DFT results

| Crystal | Space group | Case | Method | Remark | Result | observed |
|---|---|---|---|---|---|---|
| InGe | #11 | - | PET-MAD, harmonic, on a structure that the potential relaxed and DFT didn't | - | lowest zone-center optical phonon frequency (MLIP, imaginary shown as negative) 5 cm⁻¹; MLIP highest zone-center phonon frequency without the non-analytical correction 287 cm⁻¹; lowest phonon frequency at cell-doubling wavevectors from a machine-learning potential (negative if imaginary) -17 cm⁻¹; most negative phonon frequency (MLIP, 0 if no imaginary modes) -17 cm⁻¹; maximum phonon frequency (machine-learning potential) 287 cm⁻¹ | - |
| VF₂ | #136 | - | r²SCAN+U | - | V/N 12.5 Å3/atom | volume 12.44 Å³/atom (diffraction) |
| YCoMnO5 | P-1 | - | r²SCAN+U | the magnetic order is undecided | net magnetization 0.38 μB per atom | - |
| SnPo | #225 | (1 1 0) face | r²SCAN+rVV10 | - | surface energy γ 0.40 J m-2 | - |
| MgFeGa | #62 | - | DFT-r2SCAN | - | enthalpy of formation -0.13 eV/atom | - |
| BaNi₂Pd₃ | #191 | - | DFT-r2SCAN | - | net magnetization 0.34 μB per atom | - |
| NaZnAl₂N₃ | #31 | - | DFT-r2SCAN | - | enthalpy of formation -0.95 eV/atom | - |
| Si₃B₂₂C₄ | #8 | - | DFT-r2SCAN | - | elastic shear modulus 190 GPa; E 440 GPa | - |
| ScZn2 | P63/mmc | - | DFT-r2SCAN | - | bulk modulus K 92 GPa | - |
| HfFe₃As₄ | #6 | - | DFT-r2SCAN | - | bulk modulus K 80 GPa | - |
| ZrWC2 | P4/mmm | - | DFT-r2SCAN | - | enthalpy of formation -0.35 eV/atom | - |
| BiMnRhSe₄ | #13 | - | r²SCAN+rVV10 | - | enthalpy of formation -0.44 eV/atom | - |
| ordered W₀.₂₅Mo₀.₇₅N₂ | #187 | - | DFT-r2SCAN | - | bulk modulus K 357 GPa | - |
| HfRuTaO₇ | #14 | - | r²SCAN+rVV10 | - | net magnetization 0.00 μB per atom | - |
| LiAlH₄ | #30 | - | r²SCANh | - | theoretical E_gap 4.77 eV | - |
| Mg₂CON₂ | #15 | - | r²SCAN+rVV10 | - | V/N 11.3 Å3/atom | - |